Simulation summary

DFT-r2SCAN run on hexagonal ZrPo (P6₃/mmc, hexagonal) finished: volume = 27 Å³ per atom [observed: volume = 24.30 Å³/atom (diffraction)]
DFT-HSE06 run on tetragonal Li₂RaPbSe₄ (I4̄2m, tetragonal) finished: volume = 29 Å³ per atom
HSE06+D3(BJ) run on monoclinic C₁₈H₈N₄O₂ (C2/m, monoclinic), at 4 GPa finished: volume = 8 Å³ per atom [observed: C18H8N4O2 (C2/m) at ambient pressure: volume = 10.04 Å³/atom (296 K, diffraction)]
DFT-PBEsol run on IrPt4Ag3 (P3m1), +0.5% biaxial strain in the (0001) plane finished: volume = 16 Å³ per atom
HSE12 run on monoclinic AgCu₂In₅ (Cm, monoclinic) finished: volume = 21 Å³ per atom
PET-MAD-S 1.6 (machine-learned potential) run on tetragonal InGa₂AlP₄ (P4̄2m, tetragonal) finished: volume = 22 Å³ per atom
DFT-r2SCAN run on tetragonal Cd₈Pb (I4/mmm, tetragonal) finished: volume = 23 Å³ per atom
MACE-MPA-0 (machine-learned potential) run on hexagonal SnSiCo₆Ge₄ (P6/mmm, hexagonal) finished: volume = 14 Å³ per atom
DFT-PBEsol run on tetragonal NbVO₅ (P4/nmm, tetragonal) finished: volume = 13 Å³ per atom
DFT-r2SCAN run on monoclinic Zr₂Nb₂Ge₃ (C2/m, monoclinic), +0.75% biaxial strain in the (001) plane finished: volume = 19 Å³ per atom
TPSS run on tetragonal K₂CaH₄ (I4/mmm, tetragonal) finished: volume = 20 Å³ per atom
EAM (force field) run on Ta (Pm-3n) finished: volume = 19 Å³ per atom [observed: Ta (P-421m): volume = 18.44 Å³/atom (295 K, diffraction)]
MACE-MPA-0 (machine-learned potential) run on rhombohedral Nb₂AuAl₃ (R3̄m, rhombohedral) finished: volume = 16 Å³ per atom
DFT (LDA) run on hexagonal BaGe₂ (P6/mmm, hexagonal) finished: volume = 27 Å³ per atom [observed: BaGe2 (I41/amd): volume = 27.76 Å³/atom (diffraction)]
DFT-PBEsol run on AgSn2Sb (R-3m) finished: volume = 25 Å³ per atom
DFT-PBEsol run on Ag2O (R-3m), +2.4% biaxial strain in the (0001) plane finished: volume = 14 Å³ per atom [observed: unstrained Ag2O (Pn-3m): volume = 17.98 Å³/atom (diffraction)]
MACE-MPA-0 (machine-learned potential) run on Ti2TaMoCo12 (Fmm2) finished: volume = 12 Å³ per atom
DFT-r2SCAN run on triclinic K₂Sb₂SSe₃ (P1, triclinic), at 6 GPa finished: volume = 25 Å³ per atom
DFT-PBEsol run on SmFe2C2 (I4/mmm) finished: volume = 12 Å³ per atom
DFT-r2SCAN run on orthorhombic Hf₆MoCu (Pmmm, orthorhombic) finished: volume = 20 Å³ per atom
DFT-r2SCAN run on monoclinic Ag₃POTe₃ (Cm, monoclinic) finished: volume = 27 Å³ per atom
MACE-MPA-0+D3(BJ) (machine-learned potential) run on Sr3Sb2O4Te2 (R-3m) finished: volume = 21 Å³ per atom
DFT-r2SCAN run on CoNi3Se2S2 (Cmm2) finished: volume = 17 Å³ per atom
DFT-r2SCAN run on orthorhombic Nb₇C₂N₅ (Immm, orthorhombic), +2% biaxial strain in the (010) plane finished: volume = 11 Å³ per atom
PET-MAD-S 1.6 (machine-learned potential) run on orthorhombic Sc₃YGaN₅ (Imm2, orthorhombic) finished: volume = 12 Å³ per atom
optB88-vdW run on SnS (Pmn21) finished: volume = 26 Å³ per atom [observed: SnS (Pnma): volume = 24.31 Å³/atom (diffraction)]
DFT-HSE06 run on NaNbS2 (P-6m2), -1% biaxial strain in the (0001) plane finished: volume = 17 Å³ per atom [observed: unstrained NaNbS2 (P63/mmc): volume = 17.81 Å³/atom (diffraction)]
MACE-MPA-0 (machine-learned potential) run on cubic ZrPdAuIn (F4̄3m, cubic), -2% biaxial strain in the (111) plane finished: volume = 19 Å³ per atom
DFT-r2SCAN run on tetragonal SrVMnP₂ (I4̄m2, tetragonal) (remark: doubtful) finished: volume = 19 Å³ per atom
DFT-r2SCAN run on monoclinic wolframite ScNbO₄ finished: volume = 12 Å³ per atom
MACE-MPA-0 (machine-learned potential) run on orthorhombic YLuFe₂In₄ (Amm2, orthorhombic) finished: volume = 22 Å³ per atom
r²SCAN+D3(BJ) run on triclinic C₁₆H₈N₂ (P1̄, triclinic) finished: volume = 10 Å³ per atom [observed: volume = 10.38 Å³/atom (103 K, diffraction)]